Simulation summary

HSE06 hybrid DFT predicts that the SrMgIn$_3$ (100) surface (I$\bar{4}$m2) (4.7 Å thick film) has a calculated bandgap energy of 0.00 eV. SCAN gives neutral Va$_{\mathrm{Mn}}$ (4-fold site) in Mn$_4$SnO$_8$ (C2/m) (26-atom cell, chemical potentials of the pure elements) (remark: not the ground state; doubtful: it includes the strain energy of another functional's geometry) an E$_{form}$ of 5.74 eV. HISS+SOC predicts that Hf3WC4 (C2/m) has a DOS within ~0.4 eV of E$_F$ of 0.148 states/eV per atom. r2SCAN meta-GGA gives the Sc$_4$Au$_3$In (11$\bar{2}$0) surface (R$\bar{3}$m) (7.2 Å thick film) a DOS within ~0.2 eV of E$_F$ of 0.743 states/eV per atom. r2SCANh gives SnSi$_4$C (P3m1) a calculated maximum bandgap in the neighbourhood of the Fermi energy of 0.538 eV and a calculated E$_{gap}$ (HOMO-LUMO) of 0.538 eV. DFT-LDA predicts that Ba$_2$TlPCl$_2$ (P$\bar{6}$m2) (remark: doubtful: it includes the strain energy of another functional's geometry) has an E$_{form}$ of -1.41 eV/atom. rMS-RPBEl predicts that In$_{\mathrm{Si}}$ in B2 CoSi (1-in-16 replacement) has a DOS within ~0.4 eV of E$_F$ of 0.497 states/eV per atom, a spin polarization around the Fermi energy of -6.16 %, a net μ$_{spin}$ per cell of 3.865 μB and a maximum spin magnetic moment on a single atom of 0.643 μB. HSE06 hybrid DFT gives Sr$_2$Sn$_3$O$_8$ (C2/m) a volume per atom of 14.9 Å³ per atom. r2SCAN meta-GGA gives CoPTe (P2$_1$3) an E$_{form}$ of -0.25 eV/atom. DFT (PBEsol) gives Cu$_{\mathrm{Ti}}$ in Ti$_3$Sn (Pm$\bar{3}$m) (1-in-24 replacement) a DOS within ~0.4 eV of E$_F$ of 1.387 states/eV per atom. PET-OMat-S (machine-learned potential) gives La$_4$Co$_2$Sn$_5$ (C2/m) an E$_{form}$ of -0.63 eV/atom. HISS predicts that the Pt$_3$Sn$_4$ (110) surface (C2/m) (8.0 Å thick film) (remark: doubtful: it includes the strain energy of another functional's geometry) has a surface energy of 1.18 J/m2. vdW-DF-cx predicts that ZrTiS2Se2 (P2/m) has a DOS within ~0.4 eV of E$_F$ of 0.222 states/eV per atom. HSE06 hybrid DFT predicts that NbRuSi (P$\bar{6}$2m) (remark: doubtful: it includes the strain energy of another functional's geometry) has an E$_{form}$ of -0.81 eV/atom. HSE06 hybrid DFT predicts that P$_{\mathrm{Bi}}$ in Sc$_2$BiO$_2$ (I4/mmm) (1-in-5 replacement) has a DOS within ~0.4 eV of E$_F$ of 0.112 states/eV per atom. HSE06 hybrid DFT predicts that the Pt$_2$PdSn$_6$ (10$\bar{1}$0) surface (P$\bar{3}$m1) (7.9 Å thick film) has an electron work function of 4.45 eV. HSE06 hybrid DFT predicts that Mg substituting for Al in RuAl2 (I4/mmm) (1 in 18) has a calculated maximum bandgap in the neighbourhood of the Fermi energy of 0.362 eV and a calculated E$_{gap}$ (HOMO-LUMO) of 0.000 eV. In experiments on undoped RuAl2 (Fddd), the band gap is 0.3 eV (polycrystal, 95% dense, Arrhenius fit of resistivity above 500 K). DFT (PBEsol) predicts that the MnHfSb$_2$ (10$\bar{1}$0) surface (P$\bar{3}$m1) (10.3 Å thick film) has a mean NN distance of 2.717 Å, a z$_{max}$ − z$_{min}$ of the slab's atomic positions of 9.390 Å and a minimum interatomic distance of 2.646 Å. r2SCAN+SOC predicts that Zn substituting for In (site 1 of 4) in In4NPAs2 (Pm) (1 in 16) (remark: doubtful: it includes the strain energy of another functional's geometry) has a substitution energy of 0.47 eV. SevenNet-0+D3(BJ) (machine-learned potential) gives HfZrMo$_4$O$_{16}$ (Pm) a G$_{Hill}$ of 20.98 GPa, an E$_{Hill}$ of 55.50 GPa, a frequency of the highest optical mode at Γ in the computed cell of 977.1 1/cm, an enthalpy of mixing ΔH$_{mix}$ from the Pmn21 end members ZrMo$_2$O$_8$ and HfMo$_2$O$_8$ of 0.127 meV atom⁻¹, a ν$_{VRH}$ of 0.323 and a longitudinal sound velocity v$_l$ (polycrystalline) of 4.641 km s⁻¹. HSE06 hybrid DFT predicts that Au substituting for Zn (site 3 of 5) in CdZn5Se3Te3 (Cm) (1 in 15) (remark: doubtful: it includes the strain energy of another functional's geometry) has a substitution energy of 2.44 eV. DFT (PBEsol) gives WTi2SiC4 (P3m1) a DOS within ~0.2 eV of E$_F$ of 0.324 states/eV per atom, a G$_{Hill}$ of 58.96 GPa, an E$_{Hill}$ of 161.1 GPa, a C11 of 297.0 GPa, a C12 of 152.1 GPa and a C13 of 151.4 GPa. N12 gives Cd$_{\mathrm{Ag}}$ (10-fold site) in LaAg$_9$Zn$_3$ (P$\bar{1}$) (1-in-18 replacement) (remark: doubtful: it includes the strain energy of another functional's geometry) a substitution energy of -0.04 eV. sX-LDA gives a sheet of BiSeBr (P3m1) (number of layers: 4) a calculated min. direct gap of 1.249 eV. As measured, BiSeBr (Pnma) has a smallest direct gap of 1.54 eV (film, room-temperature photoluminescence peak). HSE06 hybrid DFT predicts that Cu$_2$SnS$_3$ (Fdd2) (remark: doubtful: it includes the strain energy of another functional's geometry) has an E$_{form}$ of -0.43 eV/atom. In experiments on Cu2SnS3 (phase not stated), the formation enthalpy is -0.45567 eV/atom (298 K, from measured reaction enthalpy plus reference data). PBEsol+DMFT gives neutral C$_{\mathrm{i}}$ in VNi$_2$Si$_3$ (P$\bar{4}$m2) (supercell size: 24 atoms) a maximum long-time d-shell magnetic moment in the paramagnetic phase of 0.543 μB and an instantaneous d-shell moment (maximum over sites) of 1.973 μB. SG4 gives Hf2TaNbN2 (P4mm) a volume per atom of 13.8 Å³ per atom. HSE06 hybrid DFT gives the Ca$_2$Ag$_6$Zn (0001) surface (P$\bar{3}$m1) (12.1 Å thick film) an electron work function of 3.97 eV. MACE-MPA-0 (machine-learned potential) predicts that PdPt$_3$Se$_8$ (R$\bar{3}$) has an incompressibility of 88 GPa. TM predicts that Si$_{\mathrm{Bi}}$ (next to 8 Bi and 4 Ca) in CaLaBi$_6$ (P4/mmm) (1-in-24 replacement) has a DOS within ~0.4 eV of E$_F$ of 0.572 states/eV per atom. r2SCAN+rVV10 gives the K$_2$NiO$_2$ (110) surface (I4/mmm) (8.3 Å thick film) a maximum spin magnetic moment on a single atom of 1.330 μB. r2SCAN meta-GGA gives Ta$_2$Mo$_4$B$_3$C (Amm2) a theoretical density of 11.29 g/cc, a mean NN distance of 2.200 Å, a lattice parameter a of 3.166 Å, a b-axis length of 8.544 Å, a cell length c of 8.592 Å and an average nearest-neighbor distance for boron atoms of 1.924 Å.